Simulation summary

r²SCAN gives Sc4SnSe3 in Cmmm (on the lattice of Sc4GeSe3) a θ_D^el of 381.6 K. PET-OMat-S (machine-learned potential) gives In4AlNSb4 in R3m (remark: without LO-TO splitting) a highest phonon wavenumber at q = 0 (without LO–TO splitting) of 476 cm^-1. r²SCAN+D3(BJ) predicts that C10H12Cl2AgN4O2 in P-1 has a d_max from N to its first coordination shell of 1.339 angstrom. rev-vdW-DF2 gives Bi3S3O2 in I4/mmm (at 3 GPa) a mean atomic volume of 20.0 Å^3/atom. In the lab, Bi3S3O2 (I4/mmm) at ambient pressure shows a volume of 20.31 Å³/atom (diffraction). rev-vdW-DF2 gives AuCl3 in P21/c a directionally averaged hole effective mass (harmonic mean) of 1.829 m_e. PET-OMAD-S (machine-learned potential) gives RbAlAsH in P63mc a ΔH_f of -0.45 eV atom⁻¹. HSE12s gives VPtGa in Cmcm (-4.5% uniaxial strain along [010], other dimensions held) an average DOS within approximately ±0.4 eV of the Fermi level of 0.257 states/eV per atom and a max. atomic spin moment m_s of 2.178 μB. HISS gives Hg8SeTe7 in Pmm2 a calculated E_g of 0.16 eV.